DFT results

| formula | space group | case | theory | remark | result | experiment |
|---|---|---|---|---|---|---|
| La$_3$HfBi$_5$ intermetallic | P6$_3$/mcm | - | DFT-r2SCAN | - | lattice parameter a 9.863 Å; lattice constant c 6.570 Å | a = 9.751, c = 6.509 Å (293 K, diffraction) |
| Ti$_4$InGeN$_2$ | P$\bar{6}$m2 | S on the N site (SN), substitution level 1/8 | DFT-r2SCAN | - | lattice parameter a 3.105 Å; lattice constant c 13.39 Å; mean dopant–neighbour distance over the 6 closest atoms 2.279 Å; lattice volume change on a per-atom basis 3.310 % | - |
| SrAu3 | R-3m | - | DFT-r2SCAN | - | lattice parameter a 4.697 Å; lattice constant c 15.14 Å; calculated density 11.69 g/cc; average nearest-neighbor distance ⟨d$_{NN}$⟩ 2.884 Å; shortest interatomic contact 2.788 Å | - |
| GeF$_2$ | P2$_1$2$_1$2$_1$ | Pb on the Ge site (PbGe), substitution level 1/8 | r2SCAN+rVV10 | - | lattice parameter a 4.495 Å; b-axis length 5.180 Å; lattice constant c 7.948 Å; mean dopant–neighbour distance over the 2 closest atoms 2.407 Å; lattice volume change on a per-atom basis 1.056 % | - |
| In$_5$AlAs$_3$Sb$_3$ | Amm2 | Se on the As site (SeAs) (next to 6 In), substitution level 1/12 | DFT-PBEsol | - | lattice parameter a 17.42 Å; b-axis length 5.707 Å; lattice constant c 5.914 Å; mean dopant–neighbour distance over the 6 closest atoms 2.931 Å; lattice volume change on a per-atom basis 0.205 % | - |
| molybdenum cobalt silicide MoCo$_3$Si$_4$ | R3 | Al on the Si site (AlSi) (next to 6 Co, 1 Mo and 6 Si), substitution level 1/16 | DFT-r2SCAN | - | lattice parameter a 6.364 Å; lattice constant c 8.077 Å; mean dopant–neighbour distance over the 13 closest atoms 2.655 Å; lattice volume change on a per-atom basis 0.372 % | - |
| PtCuGa$_4$ intermetallic | P4/mmm | - | DFT-r2SCAN | - | lattice parameter a 4.127 Å; lattice constant c 5.853 Å; calculated density 8.954 g/cc; average nearest-neighbor distance ⟨d$_{NN}$⟩ 2.505 Å; shortest interatomic contact 2.492 Å | - |
| PbVO3Cl | Pnma | - | DFT-r2SCAN | - | lattice parameter a 10.19 Å; b-axis length 5.273 Å; lattice constant c 7.186 Å; calculated density 5.874 g/cc; average nearest-neighbor distance ⟨d$_{NN}$⟩ 2.025 Å; shortest interatomic contact 1.607 Å | a = 10.058, b = 5.289, c = 7.187 Å (single crystal, 298 K, single-crystal X-ray diffraction, on the paper's own axes) |
| Mg$_3$GaSn$_4$ intermetallic | Pmmm | - | DFT-r2SCAN | - | lattice parameter a 4.331 Å; b-axis length 4.512 Å; lattice constant c 9.526 Å | - |
| titanium molybdenum carbide TiMoC$_2$ | R$\bar{3}$m | Nb on the Mo site (NbMo), substitution level 1/7 | DFT-r2SCAN | - | lattice parameter a 3.064 Å; lattice constant c 15.18 Å; mean dopant–neighbour distance over the 6 closest atoms 2.192 Å; lattice volume change on a per-atom basis 0.748 % | - |
| USbBi | P4/nmm | - | DFT-PBEsol | - | lattice parameter a 4.354 Å; lattice constant c 8.630 Å | - |
| barium calcium iron oxide Ba$_3$CaFe$_2$O$_9$ | P$\bar{3}$m1 | - | DFT-r2SCAN | - | lattice parameter a 5.678 Å; lattice constant c 7.048 Å | - |
| TlP5 | Pmc21 | S substituting for P (site 4 of 8), 1 in 20 | DFT-r2SCAN | - | lattice parameter a 6.521 Å; b-axis length 7.120 Å; lattice constant c 12.27 Å; mean dopant–neighbour distance over the 2 closest atoms 2.164 Å; lattice volume change on a per-atom basis -0.394 % | - |
| SrAuO2 | C2/m | S substituting for O (4-fold site), 1 in 12 | DFT-HSE06 | - | lattice parameter a 7.151 Å; b-axis length 10.06 Å; lattice constant c 3.653 Å; mean dopant–neighbour distance over the 2 closest atoms 2.272 Å; lattice volume change on a per-atom basis 3.636 % | - |
| Ca$_2$Cu$_3$ZnGa$_4$ intermetallic | P$\bar{4}$m2 | Sn on the Ga site (SnGa) (site 3 of 3), substitution level 1/16 | DFT-r2SCAN | doubtful: the cells may differ in a second way, such as a distortion that only some of them made, so their differences needn't come from the stated change | lattice parameter a 4.208 Å; lattice constant c 10.13 Å; mean dopant–neighbour distance over the 5 closest atoms 2.638 Å | - |
| lanthanum platinum aluminum germanide La$_2$Pt$_4$AlGe$_3$ | P$\bar{4}$m2 | Ba on the La site (BaLa), substitution level 1/8 | DFT-r2SCAN | - | lattice parameter a 4.371 Å; lattice constant c 10.24 Å; mean dopant–neighbour distance over the 16 closest atoms 3.382 Å; lattice volume change on a per-atom basis 0.861 % | - |